Calculated properties

r²SCAN gives high-pressure clinoenstatite (magnesium metasilicate) a high-frequency dielectric constant of 2.78, an ionic part of the relative permittivity of 4.52, a RI of 1.67, a birefringence of 0.016, a below-bandgap Fresnel reflectance of 0.063 and an electronic dipole polarizability of 4.49 Å³ per formula unit. When MgSiO3 (Pbca) is measured, the electronic permittivity is 2.69 (along b, 60 K, polarised infrared reflectance). When MgSiO3 (clinoenstatite, P21/c) is measured, the refractive index is 1.66 (at 589 nm). When MgSiO3 (enstatite, Pbca) is measured, the size of the birefringence is 0.01 (at 589 nm).
HSE gives RbNa2AuO2 (Pnnm) a high-frequency dielectric constant of 3.19, a RI of 1.79, a birefringence of 0.053, a below-bandgap Fresnel reflectance of 0.080 and an electronic dipole polarizability of 11.4 Å³ per formula unit.
HSE gives SNAS (Sr3Al3NbSi2O14) a high-frequency dielectric constant of 3.01, a RI of 1.73, a birefringence of 0.033, a below-bandgap Fresnel reflectance of 0.072 and an electronic dipole polarizability of 28.1 Å³ per formula unit.
r²SCAN and r²SCAN+rVV10 gives Bi2Se2S (Pnma) a high-frequency dielectric constant of 14.2, an ionic part of the relative permittivity of 54.4, a RI of 3.77, a birefringence of 0.537, a below-bandgap Fresnel reflectance of 0.337 and an electronic dipole polarizability of 26.3 Å³ per formula unit.
r²SCAN predicts that Ho2Zn(SO4)2(TeO3)2 (P-1) has a high-frequency dielectric constant of 3.31, an ionic part of the relative permittivity of 5.92, a RI of 1.82, a birefringence of 0.104, a below-bandgap Fresnel reflectance of 0.084 and an electronic dipole polarizability of 29.3 Å³ per formula unit.
r²SCAN+U and HSE06 gives AlVMoO6 (P4_2nm) a high-frequency dielectric constant of 6.14, an ionic part of the relative permittivity of 48.6, a RI of 2.48, a birefringence of 0.090, a below-bandgap Fresnel reflectance of 0.180 and an electronic dipole polarizability of 13.5 Å³ per formula unit.
HSE predicts that La2Ta2O7F2 (C2/m) has a high-frequency dielectric constant of 3.81, a RI of 1.95, a birefringence of 0.098, a below-bandgap Fresnel reflectance of 0.104 and an electronic dipole polarizability of 21.4 Å³ per formula unit.
r²SCAN gives Na2Mg2FeH8 (Pbam) a high-frequency dielectric constant of 3.56, an ionic part of the relative permittivity of 6.07, a RI of 1.89, a birefringence of 0.150, a below-bandgap Fresnel reflectance of 0.094 and an electronic dipole polarizability of 13.9 Å³ per formula unit.
r²SCAN and r²SCAN+rVV10 gives LaBiSe3 (P2_1/m) a high-frequency dielectric constant of 11.0, an ionic part of the relative permittivity of 27.4, a RI of 3.32, a birefringence of 0.244, a below-bandgap Fresnel reflectance of 0.288 and an electronic dipole polarizability of 26.9 Å³ per formula unit.
HSE predicts that Mg4P6N12S (I-43m) has a high-frequency dielectric constant of 3.60, a RI of 1.90, a birefringence of 0.000, a below-bandgap Fresnel reflectance of 0.096 and an electronic dipole polarizability of 31.5 Å³ per formula unit.
r²SCAN and r²SCAN+rVV10 gives SnTe2S6 (C2/m) (remark: has imaginary modes) a high-frequency dielectric constant of 11.2, a RI of 3.34, a birefringence of 1.242, a below-bandgap Fresnel reflectance of 0.291, an electronic dipole polarizability of 40.4 Å³ per formula unit and a highest LO frequency of the IR-active modes of 332 cm⁻¹.
r²SCAN+U and HSE06 gives RbFeCr2O8 (Pnma) a high-frequency dielectric constant of 3.82, an ionic part of the relative permittivity of 7.11, a RI of 1.95, a birefringence of 0.136, a below-bandgap Fresnel reflectance of 0.104 and an electronic dipole polarizability of 20.3 Å³ per formula unit.
r²SCAN predicts that Sr3AlSbO7 (I4mm) has a high-frequency dielectric constant of 3.62, an ionic part of the relative permittivity of 12.0, a RI of 1.90, a birefringence of 0.025, a below-bandgap Fresnel reflectance of 0.097 and an electronic dipole polarizability of 17.5 Å³ per formula unit.
HSE gives Sr2ZnTeO6 (C2/m) a high-frequency dielectric constant of 3.71, a RI of 1.93, a birefringence of 0.012, a below-bandgap Fresnel reflectance of 0.100 and an electronic dipole polarizability of 14.2 Å³ per formula unit.
HSE predicts that Bi7O5F11 (C2) has a high-frequency dielectric constant of 3.78, a RI of 1.94, a birefringence of 0.137, a below-bandgap Fresnel reflectance of 0.103 and an electronic dipole polarizability of 39.3 Å³ per formula unit.
HSE predicts that ZnTiN2 (Pna21) has a high-frequency dielectric constant of 6.60, a RI of 2.57, a birefringence of 0.080, a below-bandgap Fresnel reflectance of 0.193 and an electronic dipole polarizability of 7.44 Å³ per formula unit.
r²SCAN+U and HSE06 gives Mn2SnF8 (C2/m) a high-frequency dielectric constant of 2.33, an ionic part of the relative permittivity of 7.99, a RI of 1.53, a birefringence of 0.026, a below-bandgap Fresnel reflectance of 0.043 and an electronic dipole polarizability of 10.2 Å³ per formula unit.
HSE gives K2AuAsS4 (P2_1/m) a high-frequency dielectric constant of 4.34, a RI of 2.08, a birefringence of 0.214, a below-bandgap Fresnel reflectance of 0.123 and an electronic dipole polarizability of 26.3 Å³ per formula unit.
r²SCAN predicts that Ag3(SO4)F (P-43m) has a high-frequency dielectric constant of 3.43, an ionic part of the relative permittivity of 5.27, a RI of 1.85, a birefringence of 0.000, a below-bandgap Fresnel reflectance of 0.089 and an electronic dipole polarizability of 13.3 Å³ per formula unit.
r²SCAN+U and HSE06 gives MnCr2GeSe6 (R3) a high-frequency dielectric constant of 13.9, an ionic part of the relative permittivity of 7.18, a RI of 3.73, a birefringence of 0.037, a below-bandgap Fresnel reflectance of 0.333 and an electronic dipole polarizability of 41.3 Å³ per formula unit.
HSE predicts that silver oxalate (P2_1/c) has a high-frequency dielectric constant of 3.45, a RI of 1.86, a birefringence of 0.213, a below-bandgap Fresnel reflectance of 0.090 and an electronic dipole polarizability of 5.22 Å³ per formula unit.
r²SCAN gives Al2CTe (I-42d) a high-frequency dielectric constant of 8.37, an ionic part of the relative permittivity of 4.38, a RI of 2.89, a birefringence of 0.139, a below-bandgap Fresnel reflectance of 0.237 and an electronic dipole polarizability of 12.7 Å³ per formula unit.
HSE gives Tl2CdSnTe4 (I-42m) a high-frequency dielectric constant of 11.1, a RI of 3.34, a birefringence of 0.148, a below-bandgap Fresnel reflectance of 0.291 and an electronic dipole polarizability of 48.1 Å³ per formula unit.
HSE predicts that cinnabar (HgS) (P3221) has a high-frequency dielectric constant of 7.06, a RI of 2.66, a birefringence of 0.272, a below-bandgap Fresnel reflectance of 0.205 and an electronic dipole polarizability of 7.61 Å³ per formula unit. Experiment gives it an electronic permittivity of 7.9 (α, along c), a refractive index of 2.85 (red, hexagonal, at 589 nm, lower of two listed values) and a size of the birefringence of 0.351 (cinnabar, single crystal, at 589 nm).
r²SCAN and r²SCAN+rVV10 predicts that Cd2TeSe (P3m1) has a high-frequency dielectric constant of 7.01, an ionic part of the relative permittivity of 3.17, a RI of 2.65, a birefringence of 0.023, a below-bandgap Fresnel reflectance of 0.204 and an electronic dipole polarizability of 20.0 Å³ per formula unit.
r²SCAN and r²SCAN+rVV10 gives Sr2ZnP2 (Ibam) a high-frequency dielectric constant of 7.94, an ionic part of the relative permittivity of 9.51, a RI of 2.82, a birefringence of 0.223, a below-bandgap Fresnel reflectance of 0.227 and an electronic dipole polarizability of 20.6 Å³ per formula unit.
r²SCAN+U and HSE06 predicts that V2O3F (Imma) has a high-frequency dielectric constant of 5.56, an ionic part of the relative permittivity of 10.1, a RI of 2.36, a birefringence of 0.172, a below-bandgap Fresnel reflectance of 0.164 and an electronic dipole polarizability of 9.08 Å³ per formula unit.
HSE gives Sr2MgBiSb (Cmc2_1) a high-frequency dielectric constant of 9.01, a RI of 3.00, a birefringence of 0.054, a below-bandgap Fresnel reflectance of 0.250 and an electronic dipole polarizability of 30.1 Å³ per formula unit.
r²SCAN+U and HSE06 predicts that CoO (R-3m) has a high-frequency dielectric constant of 4.91, an ionic part of the relative permittivity of 8.75, a RI of 2.22, a birefringence of 0.012, a below-bandgap Fresnel reflectance of 0.143 and an electronic dipole polarizability of 2.61 Å³ per formula unit. Measurements on CoO (Fm-3m) find a refractive index of 2.3 (at 589 nm). Measurements on CoO (rocksalt, paramagnetic, Fm-3m) find an electronic permittivity of 5 (single crystal, 300 K, infrared reflectivity fit up to 2000 cm-1).
HSE predicts that Ca2AlVO5 (Cm) has a high-frequency dielectric constant of 3.70, a RI of 1.92, a birefringence of 0.198, a below-bandgap Fresnel reflectance of 0.100 and an electronic dipole polarizability of 12.2 Å³ per formula unit.
HSE gives Ca2AlTaO6 (I4/m) a high-frequency dielectric constant of 3.82, a RI of 1.95, a birefringence of 0.022, a below-bandgap Fresnel reflectance of 0.104 and an electronic dipole polarizability of 12.8 Å³ per formula unit.
HSE gives rubidium disulfide (P-62m) a high-frequency dielectric constant of 2.92, a RI of 1.71, a birefringence of 0.163, a below-bandgap Fresnel reflectance of 0.068 and an electronic dipole polarizability of 12.6 Å³ per formula unit.